crystal & space group & case & method & remark & result & lab value \\
\hline
Cd3ZnSeTe3 & R3m & -2.25% biaxial strain in the (10-10) plane & HSE06 & - & calculated smallest direct gap 1.253 eV; energy relative to the unstrained cell 7.388 meV/atom; mean in-plane stress, positive in tension -1.650 GPa & - \\
CaPdO3 & P6322 & - & r²SCAN+D3(BJ) & - & calculated smallest direct gap 2.150 eV & - \\
Pb2Sn2SeTe3 & R3m, #160 & - & rev-vdW-DF2 & - & calculated smallest direct gap 0.239 eV & - \\
CsLiTeCl6 & P312, #149 & at 4 GPa & HSE06 & - & calculated smallest direct gap 3.260 eV & - \\
LiZnSeCl & R3m, #160 & - & TASK & - & calculated smallest direct gap 3.766 eV & - \\
Rb5AuI4 & I4/mmm, #139 & +1.5% biaxial strain in the (001) plane & HISS & - & calculated smallest direct gap 3.559 eV & - \\
KSnH & Ama2, #40 & -1% biaxial strain in the (001) plane & N12-SX & - & calculated smallest direct gap 0.939 eV & - \\
Sn2Ge2SSe3 & Pm, #6 & - & LDA (VWN) & - & calculated smallest direct gap 0.976 eV & - \\
Na2BaP2 & I4/mmm & - & PBE0 & - & calculated smallest direct gap 1.659 eV & - \\
zinc-blende BP & F-43m & -3.6% biaxial strain in the (111) plane, other dimensions held & DD-RSH-CAM & - & calculated smallest direct gap 3.881 eV & BP (F-43m): smallest direct gap = 4.25 eV (film, photo- and electroreflectance) \\
Al4PAs2Sb & R3m, #160 & at 3 GPa & HSE12s & - & calculated smallest direct gap 1.447 eV & - \\
Cd3Hg3Se5Te & P3m1, #156 & - & TASK & doubtful: the gap is so narrow that the bands may be crossed or inverted & calculated smallest direct gap 0.043 eV & - \\
SiH3I & Pmn21 & at 1.5 GPa & DD-r²SCANH & - & calculated smallest direct gap 5.348 eV & - \\
InGaS3 & Cmc21 & - & HSE06+D3(BJ) & - & calculated smallest direct gap 2.990 eV & InGaS3 (P61): band gap = 2.73 eV (imaging spectroscopic ellipsometry) \\
CsK4H5 & C2/m & -1.5% biaxial strain in the (001) plane, other dimensions held & sX-LDA & - & calculated smallest direct gap 3.273 eV & - \\
Zr3S2Se4 & P-3m1, #164 & +2% biaxial strain in the (0001) plane, other dimensions held & HSE06+D3(BJ) & - & calculated smallest direct gap 1.388 eV; energy relative to the unstrained cell 8.946 meV/atom; mean in-plane stress, positive in tension 2.994 GPa & - \\
Sn2S5 & C2/m, #12 & - & r2SCAN & - & calculated smallest direct gap 1.116 eV & - \\
MgZn3Te4 & P3m1, #156 & - & GW (G₀W₀@PBE) & - & calculated smallest direct gap 2.259 eV & MgZn3Te4 (alloy, F-43m): band gap = 2.4 eV (UV-vis-NIR transmittance) \\
Ba2Ta2O7 & Imma, #74 & +1.2% shear strain between [001] and [010] & r2SCAN & - & calculated smallest direct gap 3.686 eV & - \\
AgPSnS4 & Imma & - & HSE06 & - & calculated smallest direct gap 1.336 eV & - \\
K2PtS2 & Immm, #71 & - & HSE06 & - & calculated smallest direct gap 3.067 eV & - \\
AsOF & P-1, #2 & at 8 GPa & DD-RSH-CAM & - & calculated smallest direct gap 6.327 eV & - \\
Ag2MgGeSe2Te2 & C2, #5 & - & HSE06 & - & calculated smallest direct gap 1.004 eV; hole mass (harmonic mean over directions) 0.304 m_e & - \\
Al4PBiSb2 & R3m, #160 & - & HSE06 & - & calculated smallest direct gap 0.429 eV; hole mass (harmonic mean over directions) 0.167 m_e & - \\